First-principles data

Within HSE06 hybrid DFT, Sr2Sb2O7 (space group Imma) is found to have a calculated band gap of 3.3 eV. In experiments on Sr2Sb2O7 (Imma), the band gap is 3.86 eV (powder, UV-vis diffuse reflectance).
ZnMoO4 (space group P2/c) was studied in HSE06 hybrid DFT, where its calculated band gap equals 3.7 eV. Experimentally, ZnMoO4 (P2/c) has a band gap of 3.22 eV (wolframite).
Within GW (G₀W₀@PBE), HfSi5C6 (space group R3, rhombohedral) (-3% biaxial strain in the (0001) plane) is found to have a calculated band gap of 2.2 eV.
Within B3LYP, gamma-InSe (space group R3m) is found to have a calculated band gap of 1.3 eV. In experiments on it, the band gap is 1.32 eV (rhombohedral, indirect).
BaGeF6 (space group R-3, rhombohedral) was studied in HSE06 hybrid DFT, where its calculated band gap equals 8.7 eV.
ScAuO2 (space group R-3m, rhombohedral) was studied in rev-vdW-DF2, where its calculated band gap equals 1.9 eV.
In5GaN4As2 (space group P1, triclinic) was studied in HSE06 hybrid DFT, where its calculated band gap equals 0.0 eV.
CoAu3 (space group P4/mmm, tetragonal) was studied in HSE12s (remark: not the ground state), where its calculated band gap equals 0.0 eV.
MgWPt2 (space group P4/mmm, tetragonal) was studied in r²SCAN+SOC, where its calculated band gap equals 0.0 eV.
Within HSE06 hybrid DFT, HfWSe4 (space group C2/m, monoclinic) is found to have a calculated band gap of 0.0 eV.
TiZrMo4 (space group F-43m, cubic) was studied in HSE06 hybrid DFT, where its calculated band gap equals 0.0 eV.
Within HSE06 hybrid DFT, CoPt2Cu3 (space group Cmcm, orthorhombic) is found to have a calculated band gap of 0.0 eV.